DFT results

Calculations on BiSbO4 in Cmmm with HSE06@PBE yield a computed lowest direct band-gap energy E_dir of 2.932 eV.

Calculations on ordered Ba0.5Sr0.5TiO3 in #25 (ε_[100] = +2.25%, uniaxial) with DFT (PBE) yield a computed lowest direct band-gap energy E_dir of 2.118 eV. Experiment gives Ba0.5Sr0.5TiO3 (alloy, Pm-3m) a smallest direct gap of 3.96 eV (film, optical transmittance).